First-principles data

According to r2SCAN, Ni12CaB6 in R-3m, No. 166 has a fully quasi-harmonic mean linear thermal expansivity at T = 300 K computed with r2SCAN of 9.4 10⁻⁶/K and a r²SCAN fraction of the positive part of CTE(300 K) compensated by modes with γi < 0 of 0.00 %.
At the r2SCAN level, Ga3IrEu2 in P63/mmc, No. 194 shows a fully quasi-harmonic mean linear thermal expansivity at T = 300 K computed with r2SCAN of 16.4 10⁻⁶/K and a r²SCAN fraction of the positive part of CTE(300 K) compensated by modes with γi < 0 of 0.00 %.
At the r2SCAN+rVV10 level, scheelite-type BiLiF4 shows a fully quasi-harmonic mean linear thermal expansivity at T = 300 K computed with r2SCAN of 15.4 10⁻⁶/K and a r²SCAN fraction of the positive part of CTE(300 K) compensated by modes with γi < 0 of 2 %.
At the r2SCAN level, Co3Fe13 in P4/mmm, No. 123 shows a fully quasi-harmonic mean linear thermal expansivity at T = 300 K computed with r2SCAN of 11.5 10⁻⁶/K and a r²SCAN fraction of the positive part of CTE(300 K) compensated by modes with γi < 0 of 0.00 %.
At the r2SCAN level, barium arsenate in R-3m, No. 166 shows a fully quasi-harmonic mean linear thermal expansivity at T = 300 K computed with r2SCAN of 17.2 10⁻⁶/K and a r²SCAN fraction of the positive part of CTE(300 K) compensated by modes with γi < 0 of 0.00 %.
At the r2SCAN level, Zr6Ni20P13 in P-6 shows a fully quasi-harmonic mean linear thermal expansivity at T = 300 K computed with r2SCAN of 11.6 10⁻⁶/K and a r²SCAN fraction of the positive part of CTE(300 K) compensated by modes with γi < 0 of 0.00 %.
According to r2SCAN, λ-Fe2W has a fully quasi-harmonic mean linear thermal expansivity at T = 300 K computed with r2SCAN of 5.5 10⁻⁶/K and a r²SCAN fraction of the positive part of CTE(300 K) compensated by modes with γi < 0 of 0.00 %.
At the r2SCAN level, BiAuCa in F-43m, No. 216 shows a fully quasi-harmonic mean linear thermal expansivity at T = 300 K computed with r2SCAN of 18.4 10⁻⁶/K and a r²SCAN fraction of the positive part of CTE(300 K) compensated by modes with γi < 0 of 0.00 %.
According to r2SCAN, AlScCO in P63mc, No. 186 has a fully quasi-harmonic mean linear thermal expansivity at T = 300 K computed with r2SCAN of 6.5 10⁻⁶/K and a r²SCAN fraction of the positive part of CTE(300 K) compensated by modes with γi < 0 of 0.00 %.
According to r2SCAN, TaInS2 in P-6m2, No. 187 has a fully quasi-harmonic mean linear thermal expansivity at T = 300 K computed with r2SCAN of 17.9 10⁻⁶/K and a r²SCAN fraction of the positive part of CTE(300 K) compensated by modes with γi < 0 of 4 %.
At the r2SCAN+rVV10 level, Ca2NdRuO6 in Pc shows a fully quasi-harmonic mean linear thermal expansivity at T = 300 K computed with r2SCAN of 8.4 10⁻⁶/K and a r²SCAN fraction of the positive part of CTE(300 K) compensated by modes with γi < 0 of 0.00 %.
According to r2SCAN, calcium magnesium silicide in P4/nmm, No. 129 has a fully quasi-harmonic mean linear thermal expansivity at T = 300 K computed with r2SCAN of 16.1 10⁻⁶/K, a r²SCAN fraction of the positive part of CTE(300 K) compensated by modes with γi < 0 of 0.00 %, a min. directional CLTE (r2SCAN, 300 K) of 12.6 10⁻⁶/K and a largest principal thermal expansion coefficient at 300 K calculated with r2SCAN of 16.4 10⁻⁶/K.
In the lab, HfSiO4 (I41/amd) shows a linear thermal expansion coefficient of 3.6 10⁻⁶/K (298 to 1573 K, XRD). At the r2SCAN level, zircon-type hafnium silicate shows a fully quasi-harmonic mean linear thermal expansivity at T = 300 K computed with r2SCAN of 2.9 10⁻⁶/K, a r²SCAN fraction of the positive part of CTE(300 K) compensated by modes with γi < 0 of 14 %, a min. directional CLTE (r2SCAN, 300 K) of 2.1 10⁻⁶/K and a largest principal thermal expansion coefficient at 300 K calculated with r2SCAN of 4.3 10⁻⁶/K.
As measured, ZrO2 (P21/c) has a linear thermal expansion coefficient of 8 10⁻⁶/K (monoclinic (baddeleyite), 293 to 1353 K). At the r2SCAN level, monoclinic zirconia shows a fully quasi-harmonic mean linear thermal expansivity at T = 300 K computed with r2SCAN of 6.1 10⁻⁶/K, a r²SCAN fraction of the positive part of CTE(300 K) compensated by modes with γi < 0 of 1 %, a min. directional CLTE (r2SCAN, 300 K) of 1.9 10⁻⁶/K and a largest principal thermal expansion coefficient at 300 K calculated with r2SCAN of 11.4 10⁻⁶/K.
According to r2SCAN, Al7GaO12 in R-3, No. 148 has a fully quasi-harmonic mean linear thermal expansivity at T = 300 K computed with r2SCAN of 5.9 10⁻⁶/K and a r²SCAN fraction of the positive part of CTE(300 K) compensated by modes with γi < 0 of 0.00 %.